Simulation summary

| Compound | Space group | Case | Functional | Remark | Result | lab value |
|---|---|---|---|---|---|---|
| SrMo2N3(10-11) surface | R3m | - | r2SCAN+rVV10 | - | surface energy 1.4 J/m² | - |
| CuRhO2 | P63/mmc | - | r2SCAN meta-GGA | - | density 7.04 g/cm³; energy above competing phases -36 meV/atom; cohesive energy 4.56 eV/atom | - |
| Li6Sr3Ta2O11 | Pmma | - | r2SCAN meta-GGA | - | volume 12 Å³ per atom | volume 11.71 Å³/atom (298 K, diffraction) |
| Sr4Ca2Se3Cl6 | C2/m | - | r2SCAN+rVV10 | - | density 3.47 g/cm³; energy above competing phases 53 meV/atom; cohesive energy 4.53 eV/atom | - |
| InSe, doped with 10^16.55 cm⁻³ Zn, grown at 550 °C with anion share 1 | - | - | VASP (PBEsol with hybrid band edges) | - | log10 of the holes per cm³ 1.758 | - |
| MoS2:Nb ([Nb] = 10^20.67 cm⁻³, growth temperature 1100 °C, anion share 0.9) | - | - | Our DFT code (r2SCAN) | an upper limit | log10 of the compensating charge per cm³ 12 | - |
| cubic perovskite BaTiO3 | - | compare: structure | DFT-LDA | - | volume in LDA 12.18 Å³ per atom; formation energy in LDA -3.505 eV per atom | volume 12.86 Å³/atom (diffraction); BaTiO3 (P4mm): formation enthalpy -1659.8 kJ/mol, or -3.4405 eV/atom (298 K) |
| HO-Si-CH2-Si-CN dimer configuration (strain ε = −1%) | - | - | VASP (PBE, half hole) | - | N 1s shift -0.69 eV; Si 2p shift of the left atom 0.80 eV | - |
| LuOs2Si2(001) surface | I4/mmm | another termination | r2SCAN+rVV10 | - | surface energy 2.0 J/m² | - |
| BiTeCl | P63mc | - | rev-vdW-DF2 | - | formation energy -0.7 eV per atom | formation enthalpy -165 kJ/mol (give or take 0.023, at 298 K, from vapour pressures) |
| CsBa4Pt5 | Cmcm | - | DFT (PBE) | - | volume 32 Å³ per atom | - |
| Si-face 3C-SiC(111) terminated with 2/3 ML CN and 1/3 ML Br under −3% strain | - | - | VASP (PBE) | counted from the hydrogen-terminated face | added surface stress -5.85 N/m | - |